[rev-vdW-DF2] zinc-blende HfC in F-43m, +1.2% uniaxial strain along [111]: average volume per atom = 16 Å³ per atom
[MACE-MPA-0 (machine-learned potential)] rutile TiO2 in P42/mnm (remark: without LO-TO splitting): maximum zone-center phonon frequency (no LO-TO splitting) = 761 cm⁻¹; vs measured: highest zone-centre phonon 826 cm⁻¹ (rutile, single crystal, B2g mode)
[PET-OMat-S (machine-learned potential)] Zn3Mg5SSe7 in R3m: G_VRH = 19.31 GPa, Young's modulus (Voigt–Reuss–Hill average) = 51.22 GPa, C11 = 80.35 GPa, C12 = 35.72 GPa, C13 = 30.41 GPa, C33 = 88.96 GPa
[PBE+D3(BJ)] W2SeTe3 in P3m1 (remark: without LO-TO splitting): maximum zone-center phonon frequency (no LO-TO splitting) = 274 cm⁻¹
[Stillinger-Weber (force field)] ZnCdSeTe in P3m1, +2.25% biaxial strain in the (11-20) plane, other dimensions held: strain energy = 11.01 meV atom⁻¹, avg. in-plane stress (+ = tension) = 2.707 GPa
[optB88-vdW] BiScSe2Te in R3m: average volume per atom = 29 Å³ per atom
[PET-OMAD-S (machine-learned potential)] alpha-tin in Fd-3m: average volume per atom = 35 Å³ per atom; vs measured: volume 34.19 Å³/atom (diffraction)
[LAK] WGePbO6 in P2, on the lattice of ZrGePbO6 (remark: doubtful): directional harmonic mean hole mass ⟨1/mh*⟩⁻¹ = 1.865 mₑ
[PBE] Bi2ZnO6 in Pmn21, +2.4% uniaxial strain along [010]: longest Bi bond length in the first coordination shell = 2.230 Å, strain averaged over the two transverse directions = -0.487 %
[PBE] WMoReSe9 in P3m1 (remark: doubtful): near-Fermi-level density of states (DOS, window half-width ≈ 0.4 eV) = 0.706 states/eV per atom
[PBEsol] FeCo in P4/mmm, on the lattice of CoPt: Drude plasma energy ħω_p along the c axis = 6.095 eV, ρ × λ (directional average) = 6.253 10⁻¹⁶ Ω m², basal-plane resistivity scaling figure of merit (ρ0λ) = 5.814 10⁻¹⁶ Ω m², ρλ product along [001] = 7.366 10⁻¹⁶ Ω m²
[PBE+D3(BJ)] WZrSe3Te in P3m1: average volume per atom = 23 Å³ per atom
[PBEsol] cobalt(II) chloride in P-3m1: maximum local spin moment = 2.528 μB; vs measured: CoCl2 (rhombohedral, R-3m): ordered moment 3.1 μB (for Co, neutron diffraction)
[LAK] W2TiHfSi4 in Pm: near-Fermi-level density of states (DOS, window half-width ≈ 0.2 eV) = 0.529 states/eV per atom
[PBE] ordered Ta0.5Nb0.5C in P-6m2, -1.6% biaxial strain in the (0001) plane: near-Fermi-level density of states (DOS, window half-width ≈ 0.2 eV) = 0.791 states/eV per atom, mean magnitude of the group velocity on the Fermi surface = 3.472 10⁵ m/s, strain energy = 11.86 meV atom⁻¹, avg. in-plane stress (+ = tension) = -10.29 GPa
[CHGNet 0.3.0 (machine-learned potential)] CuPt-ordered InGaAs2 in R3m (remark: without LO-TO splitting): maximum zone-center phonon frequency (no LO-TO splitting) = 151 cm⁻¹
[GFN1-xTB (tight binding)] ReMo3S8 in Imm2, +1% biaxial strain in the (001) plane (remark: doubtful: it relaxed to a cell whose proportions differ from the given one's by over 8%): near-Fermi-level density of states (DOS, window half-width ≈ 0.4 eV) = 0.225 states/eV per atom, strain energy = 1.113 meV atom⁻¹, avg. in-plane stress (+ = tension) = 0.971 GPa
[PET-OMat-S (machine-learned potential)] Cr2WNbN2 in P4mm: formation energy per atom = -0.4 eV per atom
[GFN1-xTB (tight binding)] B3N2P in Cm, +1.2% uniaxial strain along [010]: computed direct gap Eg,dir = 2.837 eV
[PBEsol] MnLaSi2 in P4/mmm: formation energy per atom = -0.4 eV per atom
[LDA] ordered Sc0.5In0.5N in C2/m, +1% biaxial strain in the (001) plane, other dimensions held (remark: doubtful): directional harmonic mean hole mass ⟨1/mh*⟩⁻¹ = 0.589 mₑ
[PBE] ordered Hf0.25Zr0.75O2 in Pmmm: directional harmonic mean hole mass ⟨1/mh*⟩⁻¹ = 2.056 mₑ
[PBE] Pb2Hg2Mn in Fmmm: near-Fermi-level density of states (DOS, window half-width ≈ 0.2 eV) = 0.582 states/eV per atom, spin polarization near the Fermi level = -13.69 %, maximum local spin moment = 2.945 μB
[LDA] α-gallium phosphate in P3121: lowest q = 0 optical phonon frequency ν_opt (minus sign if imaginary) = 48.85 cm⁻¹, mean electronic dielectric constant ε∞ = 2.781, static refractive index n(0) averaged over directions = 1.668, ne − no = 0.020; vs measured: electronic permittivity 2.57 (optical), refractive index 1.603 (quartz type, at 589 nm)
[PET-MAD-S 1.6 (machine-learned potential)] Cd3ZnS4 in P-43m, at 4.5 GPa: average volume per atom = 22 Å³ per atom
[LDA] MoW2NbSe8 in P3m1 (remark: doubtful: it includes the strain energy of another functional's geometry): formation energy per atom = -0.7 eV per atom
[MACE-MPA-0 (machine-learned potential)] ZrPbO2Se in P4/mmm: average volume per atom = 20 Å³ per atom
[HSE06@PBE] silica in I-4, -1.5% biaxial strain in the (110) plane: computed band gap Eg = 7.5 eV; vs measured: unstrained SiO2 (amorphous, fused silica): band gap 9.0 eV (298 K)
[PBEsol] ordered W0.5Mo0.5Al5 in P312: formation energy per atom = -0.2 eV per atom
[SevenNet-0 (machine-learned potential)] GaIn2P3 in I-4m2: average volume per atom = 24 Å³ per atom
[PBEsol] niobium(V) oxide in Pmm2, +1.6% biaxial strain in the (010) plane: average volume per atom = 13 Å³ per atom; vs measured: unstrained Nb2O5 (C2/c): volume 11.91 Å³/atom (diffraction)
[PBE] ordered Ga0.75Al0.25N in Cm, +1% biaxial strain in the (100) plane: lattice parameter along the a axis = 11.75 Å, lattice parameter b = 3.228 Å, unit-cell edge length c = 5.587 Å, density = 5.203 g/cc, mean distance to the closest neighbouring atom = 1.945 Å, shortest Al nearest-neighbour distance = 1.919 Å